Computed values

| compound | space group | system | functional | volume [Å³ per atom] | expt. |
|---|---|---|---|---|---|
| tetragonal Hg2STe | P-4m2 | -0.5% biaxial strain parallel to (001) | MACE-MPA-0 (machine-learned potential) | 31.9 | - |
| monoclinic ScIn2Al2N5 | C2/m | - | GGA-PBE | 11.0 | - |
| monoclinic ZrTiN2 | P2/m | +2.4% uniaxial deformation along [001] | r²SCAN | 10.9 | - |
| cubic magnesium telluride (MgTe) | F-43m | - | SCAN | 33.6 | MgTe (P63mc): volume = 32.42 Å³/atom (diffraction) |
| tetragonal Cd4HgTe5 | I-4 | - | PET-OMAD-S+D3(BJ) (machine-learned potential) | 33.0 | - |
| rhombohedral zinc silicon nitride (ZnSiN2) | R3m | - | PET-OMAD-S (machine-learned potential) | 10.5 | - |
| bcc Fe | Im-3m | started as Fmmm | GGA-PBEsol | 10.8 | volume = 11.64 Å³/atom (10 K, diffraction) |
| L11 NiCu | R-3m | - | GGA-PBE | 11.3 | - |
| Zn4ZrP2Bi2 | P4/mmm | - | GGA-PBEsol | 22.0 | - |
| delafossite CuRhO2 | - | +3% biaxial strain parallel to (0001) | GGA-PBE | 12.7 | unstrained CuRhO2 (R-3m): volume = 11.71 Å³/atom (diffraction) |
| tetragonal Ba2AlSbO6 | P4/mmm | - | r2SCAN+D3(BJ)-ATM | 12.8 | - |
| trigonal In8P2As3Sb3 | P3m1 | - | LDA | 29.3 | - |
| trigonal InGa2As3 | P3m1 | - | LDA | 24.0 | - |
| orthorhombic KYTi2O6 | Amm2 | - | LAK | 12.0 | - |
| InTaO4 | Cmmm | - | GGA-PBEsol | 12.4 | InTaO4 (P2/c): volume = 11.98 Å³/atom (diffraction) |
| CdSc2Te4 | I-4 | - | r²SCAN | 37.4 | - |